DFT results

At the AM05 level, LaCu2Ga in R-3m shows a density of states within about 0.2 eV of the Fermi level of 0.700 states/eV per atom and a mean Fermi velocity of 4.065 10⁵ m/s.
According to DSH+SOC, AsN2F5 in Immm has a calculated band gap of 11.42 eV.
At the PBEsol level, SrCa2LaNi in P4/mmm shows a bulk modulus of 29 GPa.
According to r²SCAN+rVV10, HfZrCSb in P6_3mc has an energy of formation of -0.92 eV per atom.
At the PET-OMAD-S (machine-learned potential) level, L12 Pd3Sn (biaxially strained by +1.5% in the (111) plane) shows a lowest optical phonon at the zone centre (negative if imaginary) of 101.4 cm⁻¹.
According to PBEsol, Ca4Au2AsP in P2/m has a lowest optical phonon at the zone centre (negative if imaginary) of -50.45 cm⁻¹.
At the WC level, ScVO4 in P2/c (at a pressure of 3 GPa) shows a volume of 9.9 Å³ per atom. In experiments on ScVO4 (I41/amd) at ambient pressure, the volume is 11.79 Å³/atom (296 K, diffraction).
According to r2SCAN, Cs2Rb2NaLi3S4 in Fmm2 has a volume of 26.1 Å³ per atom.
According to r²SCAN+rVV10, HfSe2 in R-3m (in the unit cell of TiSe2) has a lowest optical phonon at the zone centre (negative if imaginary) of 109.0 cm⁻¹.
At the PBEsol level, MgIn2Se4 in I-42m (biaxially strained by -0.8% in the (110) plane) (remark: without LO-TO splitting) shows a top optical phonon of 286 cm⁻¹.
At the PBEsol level, LaPdSi in P-6m2 shows an elastic constant C13 of 79.11 GPa, an elastic constant C33 of 98.99 GPa, an elastic constant C44 of 21.69 GPa, a Poisson's ratio (Hill average) of 0.390, a longitudinal speed of sound in a polycrystal of 4.304 km/s and a transverse speed of sound in a polycrystal of 1.830 km/s.
At the r2SCAN level, Rb2NaNbO4 in I-42m shows a static permittivity of 5.7.
At the r2SCAN level, Li3H3I2ClBr3 in Cm (biaxially strained by +0.5% in the (001) plane) shows a lattice constant a of 7.315 Å, a lattice constant b of 12.83 Å, a lattice constant c of 7.554 Å, a density of 2.932 g/cm³, a mean distance to the nearest neighbour of 2.002 Å and a shortest distance from Br to its first shell of neighbours of 2.418 Å.
At the r2SCAN level, ZrTi2Si2 in P4/mbm shows a resistivity at 300 K of 25.7 μΩ cm.
At the optB88-vdW level, Hf2SnS3Se3 in P3m1 (remark: doubtful: the gap is so narrow that the bands may be inverted) shows a hole mass (harmonic mean over directions) of 0.277 m_e.
According to r2SCAN, KNaO6At2 in R3 has a lattice constant a of 5.993 Å, a lattice constant c of 15.54 Å, a density of 5.958 g/cm³ and a mean distance to the nearest neighbour of 2.089 Å.